formula, space group, system, method, remark, result, expt.
BiTaO4(010), Cm, 7.9 Å film, HISS, -, conduction band minimum below the vacuum level 2.92 eV, -
YAu2Ga2, I4/mmm, "Li(Ga), 1 in 10", r2SCAN, -, energy of substitution -0.24 eV, -
ordered Zr0.5Ti0.5Zn2, F-43m, "V(Zn)×, 24-atom cell", v2-sregTM, -, N(E) within ~0.4 eV of E_F 0.654 states/eV per atom; spin polarization near E_F -4.35 %; largest atomic spin magnetic moment 1.057 μB, -
α-MnSO4, -, -, PBEsol, -, volume per atom 12.0 A^3/atom, volume = 12.09 Å³/atom (diffraction)
Hf2SnS3Se3, P3m1, "In(Sn), 1 in 4", r2SCAN+D3(BJ), doubtful, total spin moment per cell 0.378 μB; largest atomic spin magnetic moment 0.057 μB, -
YTaN2O(010), Pmc21, 10.9 Å film, vdW-DF-C09, -, VBM depth below vacuum 4.99 eV, -
La2Se3(010), P21/m, 10.6 Å film, HSE06, -, conduction band minimum below the vacuum level 3.99 eV, -
ordered GaSe0.5S0.5, R3m, "two-dimensional (2D) nanosheet, 3 layers", PBE0@PBE, doubtful, VBM depth below vacuum 5.91 eV, -